Calculated properties

## SrSi2-type BaSi2(001) slab, 8.3 Å thick film
TASK results
calculated band gap: 0.0 eV
expt.: bulk BaSi2 (phase not stated): band gap 1.3 eV (approximate value)

## antifluorite Mg2Si, As_Mg center, 1 of 32 replaced
PBEsol results
calculated gap between filled and empty levels: 0.000 eV
calculated widest gap near the Fermi level: 0.291 eV
expt.: undoped Mg2Si (cubic, Fm-3m): band gap 0.77 eV

## Mo3VSe8 [No. 187], Ga_Mo center (site 2 of 2), 1 of 9 replaced
r²SCAN+rVV10 results
substitution energy: 3.9 eV

## CoTeO3 [Pnma], (100) surface, 12.0 Å film
r2SCAN results
remark: not the ground state
ionization energy: 6.0 eV

## LaRuSi2(010) slab [No. 11], 8.2 Å thick film
r2SCAN results
density of states within about 0.2 eV of the Fermi level: 0.499 states/eV per atom

## Nb2Co3Zn2(0001) slab [No. 166], 12.6 Å thick film
BLYP results
net moment: 0.1 μB/atom

## CdAt2, sheet
TASK results
electron affinity: 3.1 eV

## Zn6S5Se(10-10) slab [No. 157], 11.4 Å thick film
HSE06 results
mean distance to the nearest neighbour: 2.310 Å
distance between the film's outermost nuclei: 9.924 Å
shortest distance between two atoms: 2.246 Å

## V4Mo [R-3m], (0001) surface, 4.3 Å film
vdW-DF2 results
work function: 3.3 eV

## BaNiGe [No. 62]
PBEsol results
density of states within about 0.4 eV of the Fermi level: 0.599 states/eV per atom

## Co2NiCuAl4 [No. 25]
N12 results
density of states within about 0.4 eV of the Fermi level: 0.418 states/eV per atom

## CaLaAgSe3 [P21/m], (010) surface, 8.3 Å film
r2SCAN results
electron affinity: 3.6 eV

## In4AlP2Sb3(010) slab [No. 44], 6.6 Å thick film
PET-OMat-S (machine-learned potential) results
surface energy: 0.5 J/m2

## NiCu15 [P-6m2], neutral Cu vacancy (site 1 of 5), 48-atom cell, Cu-rich
HSE06 results
remark: doubtful: it includes the strain energy of another functional's geometry
defect formation energy: 1.0 eV

## Rb2TeBr6 [No. 87]
HSE06 results
calculated band gap: 2.8 eV
expt.: Rb2TeBr6 (Fm-3m): optical gap 2.07 eV (powder, UV-visible absorption edge)

## Hf2ZrNbN3(11-20) slab [No. 160], 6.3 Å thick film
LDA results
remark: doubtful: it includes the strain energy of another functional's geometry
surface energy: 2.7 J/m2